First-principles data

Formula & Space group & Case & Functional & Remark & Calculated bandgap [eV] & experimental value \\
\hline
HoWN$_3$ & C2/c & NSP calculation & DFT-PBE & 4f levels left out & 2.22 & - \\
SrLaO2F & P3m1 & - & hybrid DFT (HSE06) & - & 5.52 & - \\
La$_5$As$_3$Te & P6$_3$/mcm & - & DFT (r2SCAN) & - & 0.00 & - \\
TlBiSe$_2$ (thallium bismuth diselenide) & Fd$\bar{3}$m & - & hybrid DFT (HSE06) & - & 0.38 & - \\
Ra2LaSbO6 & Fm-3m & - & hybrid DFT (HSE06) & - & 5.47 & - \\
B2 HfNi & Pm-3m & - & DFT-PBE & - & 0.00 & - \\
NO3I & P-1 & - & r2SCAN+rVV10 & - & 2.20 & - \\
quadruple perovskite EuCu$_3$Fe$_4$O$_{12}$ & - & - & DFT (r2SCAN) & - & 0.00 & band gap = 0.12 eV (A-site ordered quadruple perovskite, low-temperature antiferromagnetic insulator, ceramic, infrared reflectivity) \\
Mn$_2$Fe$_4$BP$_2$ & Amm2 & - & DFT-PBE & - & 0.00 & - \\
zircon-type LuVO4 & I41/amd & - & hybrid DFT (HSE06) & - & 4.48 & band gap = 3.8 eV (single crystal) \\
SrCa3S4 & C2/m & - & HSEsol & - & 3.24 & - \\
KReN$_2$ & P6$_3$/mmc & - & hybrid DFT (HSE06) & - & 0.33 & - \\
HgTe (mercury(II) telluride) & Pnma & - & hybrid DFT (HSE06) & - & 0.87 & HgTe (F-43m): band gap = 0.0 eV (300 K) \\
NaMgAs & R$\bar{3}$m & - & hybrid DFT (HSE06) & - & 1.74 & - \\
Li7V2F11 & C2/m & - & r2SCAN+U & - & 3.30 & - \\
Sb2(HPO3)3 & P-1 & - & r2SCAN+rVV10 & - & 4.27 & - \\